First-principles data

Calculations on molybdenum fluoride (Mo2F5) (space group No. 15) with PET-OMat-S (machine-learned potential) (remark: not the ground state; doubtful: it relaxed to a cell whose proportions differ from the given one's by over 8%) yield a bulk modulus B_0 of 25 GPa.
Calculations on barium zirconium tin oxide (Ba3ZrSn2O9) (space group No. 65) (biaxially strained by -2.25% in the (001) plane, cell otherwise fixed) with DFT (PBE) yield a mean in-plane normal stress in the tension-positive convention of -8.871 GPa.
Calculations on cadmium zinc niobium sulfide (CdZnNb2S7) (space group No. 5) with HSE06@PBE yield a calculated E_g^dir of 1.649 eV.
Calculations on SiSn (space group No. 51) with DFT-LDA yield a mean atomic volume of 26 A^3/atom.
Calculations on Ge3Si (space group No. 166) (under biaxial strain of +1% in the (0001) plane) with DFT (PBE) yield a cell parameter a of 4.057 angstrom, a unit-cell parameter c of 39.19 angstrom, a ρ_calc of 4.387 g/cm³, an avg. NN distance r_NN of 2.451 angstrom, a shortest Si–X distance (X in the first shell) of 2.365 angstrom and a maximum distance from Si to its first-shell neighbors of 2.467 angstrom.
With TPSS, we obtain for SiO2 (space group No. 139) (remark: doubtful: it includes the strain energy of another functional's geometry) a formation enthalpy of -2.9 eV atom⁻¹. Measurements on SiO2 (α quartz, P3121) find a formation enthalpy of -911 kJ/mol (298.15 K).
Calculations on RuCo5 intermetallic (space group No. 38) (under biaxial strain of -1.5% in the (100) plane) with DFT (PBE) yield a magnetization M of 1.1 μ_B/atom.
Calculations on indium nitride (InN) (space group No. 187) (at a pressure of 3 GPa) with GFN1-xTB (tight binding) yield a polycrystalline shear modulus in the Voigt-Reuss-Hill approximation of 27.16 GPa, an E_Hill of 75.88 GPa and an enthalpy difference with respect to wurtzite of 347.4 meV/atom.
With rev-vdW-DF2, we obtain for hafnium molybdenum nitride (HfMoN2) (space group No. 187) (at a pressure of 5 GPa) a mean atomic volume of 11 A^3/atom.
With r2SCAN meta-GGA, we obtain for IrCo3GeSi3 (space group No. 146) (at a pressure of 10 GPa) a mean atomic volume of 11 A^3/atom.
Calculations on hexagonal close-packed Mg (at a pressure of 4 GPa) with MEAM (force field) yield a mean atomic volume of 21 A^3/atom. In the lab, Mg (P63/mmc) at ambient pressure shows a volume of 23.79 Å³/atom (diffraction).
With DFT (PBEsol), we obtain for W4Nb3 intermetallic (space group No. 12) (lattice parameters set to W4Mo3 values) a N(E) within ~0.2 eV of E_F of 0.465 states/eV per atom.
Calculations on Ru2Pt (space group P-3m1) with DFT (PBE) yield a N(E) within ~0.2 eV of E_F of 1.096 states/eV per atom.
Calculations on cadmium zinc sulfide (CdZnS2) (space group No. 115) (biaxially strained by -4.5% in the (001) plane, cell otherwise fixed) with mBJ yield a calculated E_g^dir of 3.060 eV.
Calculations on CdZn3Se4 (space group P-43m) (+1.6% biaxial strain in the (001) plane) with DFT (PBEsol) yield an effective mass of electrons of 0.08 m₀.
With GFN1-xTB (tight binding), we obtain for gamma-Si3N4 (space group Fd-3m) a bulk modulus B_0 of 245 GPa. Experiment gives it a bulk modulus of 308 GPa (γ).
With DFT (PBE), we obtain for strontium zirconium titanium oxide (Sr2ZrTiO6) (space group No. 123) a calculated E_g^dir of 2.142 eV.
Calculations on niobium aluminum carbide (Nb3AlC2) (space group No. 194) with r2SCAN meta-GGA yield a formation enthalpy of -0.7 eV atom⁻¹.
With r2SCAN meta-GGA, we obtain for Ge2As2STe4 (space group No. 8) a ρ_calc of 5.433 g/cm³, an avg. NN distance r_NN of 2.586 angstrom, a cell parameter a of 13.10 angstrom, a lattice constant b of 5.735 angstrom, a unit-cell parameter c of 9.264 angstrom and an angle β between the conventional lattice vectors a and c of 132.7 deg.
With vdW-DF-C09, we obtain for beta-H2NiO2 (biaxially strained by +1.5% in the (0001) plane, cell otherwise fixed) a maximum spin magnetic moment on a single atom of 1.585 μB, an E_strain of 2.885 meV/atom and a mean in-plane normal stress in the tension-positive convention of 4.074 GPa. Experimentally, unstrained H2NiO2 (beta, brucite type, P-3m1) has an ordered moment of 2 μB (powder, for Ni, neutron diffraction).
With HSE06@PBE, we obtain for scheelite ZrGeO4 (uniaxially strained by +2.25% along [001]) a calculated band gap of 6.0 eV.
With DFT (PBEsol), we obtain for indium zinc hydride (InZnH3) (space group No. 221) a mean atomic volume of 11 A^3/atom.
With DFT (PBE), we obtain for B2 ZnSc (space group Pm-3m) a mean atomic volume of 19 A^3/atom. As measured, it has a volume of 18.80 Å³/atom (diffraction).
Calculations on titanium tungsten iridium silicide (Ti4W3IrSi8) (space group No. 6) with PET-OMAD-S (machine-learned potential) yield a mean atomic volume of 14 A^3/atom.
With vdW-DF-cx, we obtain for monoclinic InSe a mean atomic volume of 26 A^3/atom.
Calculations on CsRbMnHgF6 (space group No. 129) with HSEsol yield a calculated band gap of 1.8 eV.
Calculations on HfGeO4 (space group Cmmm) (+5.4% shear strain between [001] and [100]) with DFT (PBEsol) yield an avg. NN distance r_NN of 1.941 angstrom, a shortest O–X distance (X in the first shell) of 1.900 angstrom and a maximum distance from O to its first-shell neighbors of 2.100 angstrom.
With DFT (PBEsol), we obtain for cesium lanthanum telluride (CsLaTe2) (space group No. 166) a formation enthalpy of -1.5 eV atom⁻¹.
Calculations on magnesium copper oxide (MgCuO2) (space group No. 99) with DFT-LDA (remark: doubtful: it relaxed to a cell whose proportions differ from the given one's by over 8%) yield a mean atomic volume of 11 A^3/atom.
With MACE-MPA-0 (machine-learned potential), we obtain for magnesium zinc oxide (Mg2Zn3O5) (space group No. 44) (under biaxial strain of +2.4% in the (010) plane) an E_strain of 9.390 meV/atom and a mean in-plane normal stress in the tension-positive convention of 4.978 GPa.
Calculations on hafnium zirconium selenide (HfZr3Se8) (space group No. 12) (uniaxially strained by -1.2% along [100]) with PET-OMat-S (machine-learned potential) yield a mean atomic volume of 26 A^3/atom.
Calculations on tin oxide (SnO2) (space group No. 180) with DFT (PBEsol) yield a calculated band gap of 1.7 eV. In experiments on SnO2 (P42/mnm), the band gap is 3.6 eV (300 K, optical).